Computed values

PBE force theorem predicts that LiNi8 in I4/mmm (transition: Curie) has a force-theorem Weiss temperature of 358 K, a magnon bandwidth from the magnetic force theorem of 428 meV and a spin-wave stiffness D from the magnetic force theorem of 536 meV Å².
HSE06 predicts that NaLuW<sub>2</sub>O<sub>8</sub> in I-4, tetragonal has a theoretical E<sub>g</sub> (direct) of 5.25 eV.
HSEsol gives AgSbTe<sub>2</sub> in R-3m, rhombohedral a ΔH<sub>f</sub> of -0.11 eV/atom. Experimentally, AgSbTe2 (Fm-3m) has a formation enthalpy of -44.5 kJ/mol (298 K, EMF).
r2SCAN+rVV10 predicts that Cs<sub>2</sub>KTlBr<sub>6</sub> in Fm-3m, cubic has a magnetic moment per atom of 0.00 Bohr magnetons per atom.
r2SCAN gives GdBiFe<sub>2</sub>O<sub>6</sub> in Pmn2<sub>1</sub>, orthorhombic an average volume per atom of 11.7 A^3/atom.
HSE06 gives Li6Zn3P4S16 in P1 a theoretical E<sub>g</sub> (direct) of 3.75 eV.
r2SCAN+rVV10 predicts that K<sub>3</sub>HgCl<sub>3</sub> in Pm-3m, cubic has a D<sub>calc</sub> of 2.85 g/cm^3, a ΔE vs. competing phases of 459 meV atom⁻¹ and an energy of cohesion of 2.57 eV/atom.
r2SCAN predicts that Al<sub>2</sub>SiO<sub>2</sub>N<sub>2</sub> in Pm, monoclinic has a theoretical E<sub>g</sub> (direct) of 3.40 eV. When Al2SiO2N2 (beta-sialon, P63/m) is measured, the band gap is 5.0 eV (ceramic).
r2SCAN+rVV10 gives TiFe<sub>5</sub>Si<sub>2</sub> in R-3m, rhombohedral an average volume per atom of 10.9 A^3/atom.
PBE gives NbB<sub>4</sub>N<sub>4</sub> in P3m1, trigonal a ΔH<sub>f</sub> of -0.79 eV/atom.
r2SCAN+rVV10 predicts that Au<sub>3</sub>SBr in Pmma, orthorhombic has a D<sub>calc</sub> of 9.50 g/cm^3, a ΔE vs. competing phases of 9 meV atom⁻¹ and an energy of cohesion of 3.27 eV/atom.
HSEsol predicts that stannite Cu2HgSiTe4 in I-42m has a theoretical E<sub>g</sub> (direct) of 0.90 eV, a D<sub>calc</sub> of 6.61 g/cm^3 and a ΔE vs. competing phases of -20 meV atom⁻¹. When it is measured, the density is 6.551 g/cm³ (stannite, 300 K, X-ray).
PBE predicts that Mg<sub>3</sub>V<sub>2</sub>B<sub>10</sub> in Cmmm, orthorhombic has an average volume per atom of 8.7 A^3/atom.
r2SCAN+U+rVV10 gives KFeCl<sub>3</sub> in Pnma, orthorhombic a maximum on-site magnetic moment of 3.57 μB, a J<sub>s</sub> of 0.00 T and an energy by which FM order is favored over the best competing order of -1 meV per magnetic atom. Experimentally, KFeCl3 (Pnma) has an ordered moment of 4.1 μB (for Fe, 4.2 K, neutron diffraction).
r2SCAN predicts that CuSO<sub>4</sub> in P2<sub>1</sub>/m, monoclinic has a cathodic limit vs. Li of 3.50 V and a Li capacity of the first reduction step of 336 mAh/g.
r2SCAN+rVV10 gives ordered CsI<sub>0.8</sub>Br<sub>0.2</sub> in Amm2, orthorhombic a magnetic moment per atom of 0.00 Bohr magnetons per atom.
HSE06 gives Tl<sub>2</sub>Sr(SeO<sub>4</sub>)<sub>2</sub> in R-3m, rhombohedral a theoretical band-gap energy of 5.11 eV.
r2SCAN gives Gd8O5N4H2 in R3m a maximum on-site magnetic moment of 6.91 μB, a J<sub>s</sub> of 0.00 T and an energy by which FM order is favored over the best competing order of -2 meV per magnetic atom.
PBE predicts that ErSF in P4/nmm, tetragonal (remark: 4f levels left out) has a theoretical E<sub>g</sub> (direct) of 1.34 eV.
r2SCAN predicts that CsH2PO4 in Fdd2 has a D<sub>calc</sub> of 3.21 g/cm^3, a ΔE vs. competing phases of -15 meV atom⁻¹ and an energy of cohesion of 4.47 eV/atom. Experiment gives CsH2PO4 (P21/m) a density of 3.304 g/cm³ (298 K).
r2SCAN+rVV10 gives La<sub>4</sub>O<sub>4</sub>Se<sub>3</sub> in C2/m, monoclinic a ΔH<sub>f</sub> of -3.16 eV/atom.
r2SCANh predicts that RbAcSnO4 in I4mm has a magnetic moment per atom of 0.00 Bohr magnetons per atom.
r2SCAN+U predicts that BiMnTaO<sub>6</sub> in P-31c, trigonal has a theoretical E<sub>g</sub> (direct) of 1.63 eV.
HSE06 gives Tl<sub>2</sub>Hg<sub>3</sub>S<sub>4</sub> in C2/c, monoclinic a theoretical band-gap energy of 1.87 eV. Experiment gives it an optical gap of 2.05 eV (at an unstated temperature).